Task: estimate the PET-MAD-S 1.6 (machine-learned potential) result for BiGaF6 (R-3).
Answer: Hill-averaged shear modulus G<sub>H</sub> 18.67 GPa, E<sub>Hill</sub> 43.60 GPa, second-order elastic constant C<sub>11</sub> 39.99 GPa, second-order elastic constant C<sub>12</sub> -2.48 GPa, second-order elastic constant C<sub>13</sub> 21.25 GPa and second-order elastic constant C<sub>33</sub> 66.56 GPa

Q: What does PBEsol+D3 give for CdZn<sub>2</sub>SSe<sub>2</sub> (I-4m2)?
A: The formation energy is -0.60 eV/atom.

Q: What does mBEEF give for CdSnTe2 (R-3m) (on the lattice of MgSnTe2)?
A: The density of states within about 0.2 eV of the Fermi energy is 0.246 states/eV per atom and the average band velocity magnitude at E<sub>F</sub> is 6.015 10⁵ m/s.

Task: estimate the hybrid DFT (HSE06) result for Ti<sub>4</sub>Ni<sub>3</sub> (P6/mmm).
Answer: calculated band gap 0.00 eV

Task: estimate the hybrid DFT (HSE06) result for WS<sub>3</sub> (Imma).
Answer: calculated band gap 0.00 eV

Q: What does DFT-PBEsol give for RbNaCdS2 (I-4m2)?
A: The second-order elastic constant C<sub>13</sub> is 10.82 GPa, the second-order elastic constant C<sub>33</sub> is 35.29 GPa, the second-order elastic constant C<sub>44</sub> is 3.23 GPa and the Hill-averaged Poisson ratio is 0.322.

Task: estimate the r2SCAN+SOC result for AgInTe<sub>2</sub> (R3m).
Answer: cell volume per atom 34.3 Å3/atom
Experimentally, AgInTe2 (I-42d) has a volume of 33.02 Å³/atom (diffraction).

Task: estimate the DFT (LDA) result for zinc-blende BeS (F-43m) (+2% uniaxial strain along [110]).
Answer: calculated band gap 2.69 eV
In experiments on unstrained BeS (F-43m), the band gap is 5.5 eV.

Q: What does rVV10 give for W2TiSe4Te2 (P3m1)?
A: The formation energy is -0.41 eV/atom.

Task: estimate the DFT (r2SCAN) result for FeIr4Ge3 (P4/mmm) (remark: doubtful).
Answer: cell volume per atom 14.2 Å3/atom

Task: estimate the hybrid DFT (HSE06) result for Mo<sub>2</sub>Nb<sub>2</sub>CN<sub>3</sub> (Pmm2).
Answer: density of states within about 0.2 eV of the Fermi energy 0.219 states/eV per atom

Q: What does hybrid DFT (HSE06) give for CuBC4N4 (P-43m) (-4.5% uniaxial strain along [001], other dimensions held)?
A: The lowest zone-center optical phonon frequency (negative if imaginary) is 58.81 cm-1.

Q: What does DFT (r2SCAN) give for BaSrAsI (R3m) (remark: doubtful)?
A: The hole effective mass (harmonic mean over directions) is 0.880 m_e.

Task: estimate the DFT-PBEsol result for LuScSe2 (R-3m).
Answer: ⟨ρλ⟩ (orientational average) 10.46 10⁻¹⁶ Ω m², basal-plane ρλ 10.15 10⁻¹⁶ Ω m², ρ<sub>0λ</sub> along c 11.14 10⁻¹⁶ Ω m², Hill-averaged Poisson ratio 0.316, aggregate compressional wave velocity V<sub>P</sub> 4.321 km s⁻¹ and transverse sound velocity v<sub>t</sub> of the polycrystalline aggregate 2.243 km s⁻¹

Q: What does DFT (r2SCAN) give for CdMnP (P4/nmm) (remark: without LO-TO splitting)?
A: The ω<sub>max</sub>(Γ) is 293 cm-1.

Task: estimate the N12 result for ScPd<sub>2</sub>CuGa<sub>2</sub> (P-3m1).
Answer: density of states within about 0.2 eV of the Fermi energy 0.462 states/eV per atom